Calculated properties

Calculations on dititanium nitride (P42/mnm) with r2SCAN+rVV10 on rescaled r2SCAN geometries yield an energy of formation of -1.51 eV per atom. When it is measured, the formation enthalpy is -397.4 kJ/mol, or -1.373 eV/atom (handbook value quoted as experimental).